Calculated properties

Q: What does DFT-PBEsol give for Z-phase TaCrN [P4/nmm, #129] (ε<sub>biax</sub> = +1% in the (100) plane)?
A: The min. optical phonon freq. at Γ (imag. as negative) is 106.2 cm^-1.

Q: What does PET-OMat-S (machine-learned potential) give for ZrPd [P4/nmm, #129]?
A: The min. optical phonon freq. at Γ (imag. as negative) is 93.32 cm^-1.

Q: What does DFT (r2SCAN) give for stannite-type Cu<sub>2</sub>CdSiTe<sub>4</sub> (-3% [100] uniaxial strain, lateral dimensions fixed)?
A: The min. optical phonon freq. at Γ (imag. as negative) is 41.08 cm^-1.

Q: What does DFT-PBEsol give for YGaCO [R-3m]?
A: The min. optical phonon freq. at Γ (imag. as negative) is 87.74 cm^-1.

Task: estimate the rVV10 result for RhGaBr<sub>6</sub> [C2, #5].
Answer: min. optical phonon freq. at Γ (imag. as negative) 66.12 cm^-1

Task: estimate the DFT-PBEsol result for Na<sub>3</sub>BiS<sub>4</sub> [I-42m, #121] (with the lattice vectors of Ag<sub>3</sub>BiS<sub>4</sub>).
Answer: min. optical phonon freq. at Γ (imag. as negative) -69.12 cm^-1

Q: What does rigid-ion Morse (force field) give for BaO [P6<sub>3</sub>/mmc, #194]?
A: The min. optical phonon freq. at Γ (imag. as negative) is 66.72 cm^-1.

Q: What does MACE-MPA-0 (machine-learned potential) give for Sc<sub>4</sub>Au<sub>3</sub>In [R-3m, #166] (under 3 GPa)?
A: The min. optical phonon freq. at Γ (imag. as negative) is 24.27 cm^-1.

Q: What does MACE-MPA-0 (machine-learned potential) give for CoNiAl5 [Cm]?
A: The min. optical phonon freq. at Γ (imag. as negative) is 97.11 cm^-1.

Task: estimate the DFT (LDA) result for full-Heusler ScCo<sub>2</sub>Sn.
Answer: min. optical phonon freq. at Γ (imag. as negative) 188.8 cm^-1

Q: What does DFT (LDA) give for CO<sub>2</sub> [P4<sub>2</sub>/mnm, #136] (under 4 GPa)?
A: The min. optical phonon freq. at Γ (imag. as negative) is 152.6 cm^-1.

Task: estimate the DFT-PBEsol result for Ta<sub>3</sub>Nb<sub>2</sub>W [Cmmm, #65].
Answer: min. optical phonon freq. at Γ (imag. as negative) 106.1 cm^-1

Q: What does DFT-PBEsol give for wolframite-type MgWO4 [P2/c] (+1.6% biaxial strain in the (001) plane)?
A: The min. optical phonon freq. at Γ (imag. as negative) is 92.10 cm^-1, the mean clamped-ion dielectric constant is 4.358 and the mean long-wavelength refractive index is 2.088.
In the lab, unstrained MgWO4 (P2/c) shows a refractive index of 1.988 (at 633 nm, least principal value, prism coupler).

Task: estimate the DFT-PBEsol result for Rh<sub>2</sub>CuNi<sub>3</sub> [Cmmm, #65].
Answer: min. optical phonon freq. at Γ (imag. as negative) -76.36 cm^-1

Task: estimate the DFT (r2SCAN) result for BaAl2O4 [C2] (remark: doubtful).
Answer: min. optical phonon freq. at Γ (imag. as negative) 62.10 cm^-1, mean clamped-ion dielectric constant 2.856 and mean long-wavelength refractive index 1.690
When BaAl2O4 (P63) is measured, the refractive index is 1.683 (at 589 nm).

Task: estimate the DFT-PBEsol result for MnPdNi<sub>10</sub> [C2/m, #12].
Answer: min. optical phonon freq. at Γ (imag. as negative) 118.6 cm^-1